DFT results

Calculations on Ag2F6Te (No. 162) with SevenNet-l3i5+D3(BJ) (machine-learned potential) (remark: doubtful: the cell is unstable against strain in DFT) yield a single-crystal elastic constant C44 of 11.06 GPa, a Voigt-Reuss-Hill Poisson ratio ν_VRH of 0.457, a polycrystalline P-wave velocity of 3.091 km s⁻¹, a S-wave velocity of the polycrystalline material of 0.868 km s⁻¹ and a θD^el of 115.6 K. Calculations on ScGaAl2N4 (P3m1) (+0.5% uniaxial strain along [0001]) with r2SCAN yield a strain averaged over the two transverse directions of -0.124 %. Calculations on MoPt3Se2Te6 (No. 156) with r²SCAN+rVV10+SOC yield a N(E) within ~0.4 eV of EF of 0.462 states/eV per atom. Calculations on Ge3PbSi6 (No. 44) with HSEsol yield a calculated energy gap of 0.3 eV. With r²SCAN+rVV10, we obtain for MoS3TaTe (No. 156) ((0001) in-plane biaxial strain of -1%) (remark: doubtful: a missing or small moment may come from starting with too little spin, or none) a total magnetic moment per atom of 0.0 μB/atom. With r2SCAN, we obtain for Al2Mn3Sn (No. 164) a lowest Γ-point phonon frequency excluding acoustic modes (imaginary reported as negative) of 98.30 cm-1. Calculations on MgHg2Zn3S6 (P3m1) with PBEsol yield an effective mass of electrons of 0.12 m₀. Calculations on ScZrRh2 (P4/mmm) with HISS+SOC (remark: doubtful) yield an average Fermi velocity of 5.797 10⁵ m/s. Calculations on NaBaSrO6I (R3) with MACE-MPA-0 (machine-learned potential) yield a compression modulus of 38 GPa. Calculations on RhV (No. 65) ((100) in-plane biaxial strain of +1.5%) with SevenNet-0 (machine-learned potential) yield a lowest Γ-point phonon frequency excluding acoustic modes (imaginary reported as negative) of 76.77 cm-1. With vdW-DF3-opt1, we obtain for Sc6P3TeSe2 (C2/m) a formation energy from the elements of -1.6 eV per atom. With PBEsol, we obtain for AuF6Rb (No. 166) a static k value of 6. Calculations on AsB2P (No. 115) ([100]–[001] shear strain: +3%) with GFN1-xTB (tight binding) yield a ΔE vs. the undeformed cell of 5.463 meV/atom and a shear component of the stress tensor of 4.656 GPa. Calculations on zincblende beryllium selenide (No. 216) ((001) in-plane biaxial strain of +0.5%) with r²SCAN+rVV10 yield a calculated minimum direct band gap of 4.939 eV. Experimentally, unstrained BeSe (zincblende, F-43m) has a smallest direct gap of 5.5 eV (direct gap at zone centre). With r²SCAN+D3(BJ), we obtain for orthorhombic SiS2 (Ibam) (-2.25% uniaxial strain along [010]) a cell parameter a of 5.584 angstrom, a length of lattice vector b of 9.364 angstrom, a length of lattice vector c of 5.518 angstrom, a mass density of 2.123 g/cm^3, a mean nearest-neighbour distance of 2.129 angstrom and a shortest S–X distance (X in the first shell) of 2.129 angstrom. When SiS2 (Ibam) is measured, a = 5.564 Å (structure determination, on the paper's own axes). When unstrained SiS2 (orthorhombic, Ibam) is measured, the density is 2.04 g/cm³. With sX-LDA, we obtain for AsB3PSb (No. 156) (under 2 GPa pressure) a calculated minimum direct band gap of 2.198 eV. With PBE0, we obtain for Fr2PBr5 (I4mm) a calculated energy gap of 4.0 eV. With r²SCAN+rVV10, we obtain for Au2WS4 (I-42m) a lowest Γ-point phonon frequency excluding acoustic modes (imaginary reported as negative) of 35.01 cm-1. Calculations on AlBN2 (No. 6) (uniaxial [100] strain of +2%, laterally clamped) with r²SCAN+rVV10 yield a lowest Γ-point phonon frequency excluding acoustic modes (imaginary reported as negative) of 289.6 cm-1. Calculations on CaO6SnTi2 (No. 38) with LDA yield a calculated minimum direct band gap of 1.389 eV. With PBEsol, we obtain for HgMgS3Zn (No. 8) an atomic volume of 22 Å³/atom. Calculations on stannite CdCu2SiTe4 (No. 121) ((001) in-plane biaxial strain of +1%) with B3LYP+SOC yield a calculated minimum direct band gap of 1.089 eV, a ΔE vs. the undeformed cell of 1.077 meV/atom and an average in-plane stress (σxx + σyy)/2 (tensile > 0) of 0.579 GPa. With LDA, we obtain for AgGaMg2O4 (No. 121) an atomic volume of 12 Å³/atom. Calculations on AsMgPSn (No. 9) with HSE06 yield a formation energy from the elements of -0.4 eV per atom.